Calculated properties

Crystal, Symmetry, System, Method, Result, experiment
CdAl3Sb3Se, R3m, H interstitial defect, "r²SCAN, against HSE06's band edges", "defect's donor level, below the conduction-band bottom 0.45 eV; defect's acceptor level, above the valence-band top 0.27 eV; defect's deepest level, from the nearer band edge 0.27 eV; formation energy of interstitial H⁺ at the valence-band top 1.21 eV", -
MgSeO4·3H2O, P213, -, HSE, calculated least direct gap 6.19 eV, -
Lu3Bi(BO3)4, R3, -, r²SCAN, energy of formation -2.97 eV per atom, -
Ba5YO6, C2/m, -, r²SCAN+rVV10, shear modulus 43 GPa; Young's modulus 111 GPa, -
Zn3MoO6, P-421m, -, r²SCAN+rVV10, bulk modulus 132 GPa, -
NiPt, P3m1, -, r²SCAN, net moment 0.00 μB per atom, "Ni0.5Pt0.5 (alloy, Fm-3m): saturation moment per atom = 0.22 μB (average moment per atom)"
PtGeSbS4Cl3, P-1, -, r²SCAN+rVV10, net moment 0.00 μB per atom, -
AuIn2S3Cl, R-3m, -, r²SCAN+rVV10, density 5.79 g/cm³; energy above competing phases 39 meV/atom; cohesive energy 3.52 eV/atom, -
YCu3S3, R-3, -, HSE, calculated least direct gap 2.52 eV, "YCu3S3 (trigonal, P-3): band gap = 1.78 eV (conductivity)"
MgSnGeO4, Pnma, -, GGA-PBEsol, volume 15.7 Å³ per atom, -
MgNi2VW2O12, P2/c, -, r²SCAN, net moment 0.00 μB per atom, -
Pb2UO5, P2/c, -, HSE06+D3, net moment 0.00 μB per atom, -
YPd5Hg2(001) surface, I4/mmm, -, r²SCAN, work function 4.52 eV, -
TaCu3Po3Se, R3m, -, DD-r²SCANH with spin-orbit coupling, excess of the least direct gap over the band gap by DD-r2SCANH 0.72 eV, -
Ni2InSi2, I4/mmm, -, r²SCAN+rVV10, energy of formation -0.14 eV per atom, -
Co2Mn3O9, P-1, -, r²SCAN+U, shear modulus 134 GPa; Young's modulus 332 GPa, -
CuInMo2O8, C2/m, -, r²SCAN, density 4.12 g/cm³; energy above competing phases 45 meV/atom; cohesive energy 5.16 eV/atom, -
Na3Er4CuPd24O32, Imm2, -, HSE, energy of formation -1.13 eV per atom, -
bismuth monotelluride, Fm-3m, -, r²SCAN+rVV10, energy of formation -0.07 eV per atom, "BiTe (P-3m1): formation enthalpy = -34 kJ/mol (298 K, EMF of concentration cells)"
zirconium tin carbide MAX phase(20-21) surface, -, -, r²SCAN, surface energy 1.71 J/m², -
C14 HfAl2(11-21) surface, -, -, r²SCAN, surface energy 1.84 J/m², -
Re8Al9Ge7, P4mm, H interstitial defect, r²SCAN, binding energy of one added H atom -0.09 eV; volume that one added H atom takes up 2.5 Å³; change of the cell's net moment with one H atom added 0.00 μB, -
TiNiGe(013) surface, Pnma, non-spin-polarized, r²SCAN, surface energy 2.08 J/m², -
TaPd12Tl3, P4/mmm, C interstitial defect, r²SCAN, binding energy of one added C atom -0.99 eV; volume that one added C atom takes up 7.5 Å³; change of the cell's net moment with one C atom added 0.00 μB, -